DFT results

Compound & Symmetry & Case & Functional & Remark & Result & lab value \\
\hline
L12 Pt₃Co & - & - & GGA-PBEsol & - & volume 14.1 Å³ per atom & volume = 14.06 Å³/atom (diffraction) \\
Al₂SiSe(110) surface & No. 122 & t_film = 4.0 Å & HSE06 & - & electron affinity 3.69 eV & - \\
NiAgK₂Br₆ & No. 148 & - & r²SCAN & - & lowest optical phonon at the zone centre (negative if imaginary) 10.15 cm⁻¹ & - \\
ZrPd₂Si₂ & No. 139 & - & HISS & - & calculated band gap 0.00 eV & - \\
Fe6Al2B & P-62m & neutral Fe-on-Al antisite, 27-atom cell & GGA-PBEsol & - & density of states within about 0.4 eV of the Fermi level 0.801 states/eV per atom; spin polarisation near the Fermi level -28.54 %; net spin moment of the cell 38.78 μB; largest spin moment on one atom 2.267 μB & - \\
Ba2CoReO6 & Fm-3m & neutral Co-on-Re antisite, 40-atom cell & r²SCAN & not the ground state & mean outward shift of the defect site's first shell of neighbours 0.221 Å; largest shift of a host atom 0.221 Å & - \\
Cu₂AgRu & - & (11-20) thin film, around 8 Å in thickness & HISS & - & net moment 0.39 μB per atom & - \\
beta-GaS & No. 194 & B_{Ga}, on 1 of 16 sublattice sites & HSE06+D3(BJ) & - & calculated widest gap near the Fermi level 2.098 eV; calculated gap between filled and empty levels 2.098 eV & undoped GaS (P63/mmc): band gap = 2.5 eV \\
Cu₅Mg & No. 12 & - & PET-OMAD-S (machine-learned potential) & - & energy of formation -0.02 eV per atom & - \\
Ru₆NbTa₂Ti₃ & No. 164 & Zr_{Ta}, on 1 of 8 sublattice sites & r²SCAN & - & substitution energy -0.59 eV & - \\
MnSn4Te5 & I4 & (110) surface, 20.7 Å film & GGA-PBEsol & not the ground state & net moment 0.50 μB per atom & - \\
Hf2ZrS3Se3 & P31m & - & HSE06+D3 & - & lattice constant a 6.390 Å; lattice constant c 6.186 Å; density 5.931 g/cm³; mean distance to the nearest neighbour 2.578 Å; mean spacing of the layers 6.186 Å & - \\
PtRh₈ & No. 139 & - & HSE12s & - & density of states within about 0.2 eV of the Fermi level 0.923 states/eV per atom & - \\
MAX-phase GaV₂C & - & - & r2SCAN+rVV10 & - & density of states within about 0.4 eV of the Fermi level 0.549 states/eV per atom & - \\
TaMn4Rh & F-43m & V substituting for Mn, 1 in 16 & HSE06 & doubtful: the average over energy may be far from the value at the Fermi level itself, and can even change the other way & density of states within about 0.4 eV of the Fermi level 0.584 states/eV per atom & - \\
NbVO5 & P21/m & (010) surface, 9.2 Å film & GGA-PBEsol & - & calculated smallest direct gap 1.340 eV & - \\